{"formula": "cubic Hf₂RuZn", "sg": "Fm-3m", "xc": "HSE", "remark": "without LO-TO splitting", "top optical phonon [cm⁻¹]": 179}
{"formula": "tetragonal Co₅MnNi₂", "sg": "I4/mmm", "xc": "MS-B86bl", "calculated band gap [eV]": 0.00}
{"formula": "rhombohedral BrF₂Rb", "sg": "R-3m", "case": "under biaxial strain of -1.5% in the (0001) plane", "xc": "SevenNet-l3i5 (machine-learned potential)", "remark": "doubtful: it relaxed to a cell whose proportions differ from the given one's by over 8%", "lowest optical phonon at the zone centre (negative if imaginary) [cm⁻¹]": 56.95}
{"formula": "Al2Se3", "sg": "Cc", "case": "-1% biaxial strain in the (001) plane", "xc": "PET-MAD-S 1.6 (machine-learned potential)", "volume [Å³ per atom]": 24.9, "measured": "unstrained Al2Se3 (Cc): volume = 24.63 Å³/atom (diffraction)"}
{"formula": "cubic boron arsenide", "sg": "F-43m", "case": "at p = 3 GPa", "xc": "r2SCAN+D4", "mean electronic relative permittivity": 9.217, "long-wavelength refractive index (mean over directions)": 3.036, "birefringence (extraordinary less ordinary index)": 0.000, "measured": "BAs (zincblende, F-43m) at ambient pressure: refractive index = 3.04 (at 908 nm)"}
{"formula": "tetragonal ordered BaHf₀.₇₅Zr₀.₂₅O₃", "sg": "P4/mmm", "xc": "GGA-PBEsol", "volume [Å³ per atom]": 14.4}
{"formula": "monoclinic HfPt₂Se₅Te", "sg": "Cm", "xc": "optB88-vdW", "volume [Å³ per atom]": 25.1}
{"formula": "orthorhombic C₄O₄Os", "sg": "Ibam", "xc": "DFT-LDA", "calculated band gap [eV]": 2.27}
{"formula": "Li5InO4", "sg": "P2/m", "xc": "GGA-PBEsol", "elastic Debye temperature [K]": 618.9}
{"formula": "Co4Rh", "sg": "I4/m", "case": "-1% biaxial strain in the (001) plane", "xc": "r²SCAN", "lowest optical phonon at the zone centre (negative if imaginary) [cm⁻¹]": 175.4}
{"formula": "orthorhombic CN₂NbW₂", "sg": "Amm2", "xc": "LDA (VWN)", "calculated band gap [eV]": 0.00}
{"formula": "TaNb2Mn", "sg": "Immm", "xc": "r²SCAN", "lattice constant a [Å]": 3.167, "lattice constant b [Å]": 4.426, "lattice constant c [Å]": 9.197, "density [g/cm³]": 10.86, "mean distance to the nearest neighbour [Å]": 2.700}
{"formula": "TiNiSi4", "sg": "R-3m", "case": "+1.5% uniaxial strain along [11-20]", "xc": "r²SCAN", "lowest optical phonon at the zone centre (negative if imaginary) [cm⁻¹]": 146.8}
{"formula": "monoclinic Hf₂N₄RuTi", "sg": "P2/m", "xc": "HSE", "density of states within about 0.2 eV of the Fermi level [states/eV per atom]": 0.388}
{"formula": "rhombohedral ordered Cd₀.₈Zn₀.₂S₀.₈Se₀.₂", "sg": "R3m", "xc": "AK13", "mean electron mass [electron masses]": 0.26}
{"formula": "tetragonal ordered Mg₀.₅Zn₀.₅S", "sg": "P-4m2", "case": "+2% (001) biaxial strain, out-of-plane dimension fixed", "xc": "HSE", "calculated band gap [eV]": 3.48}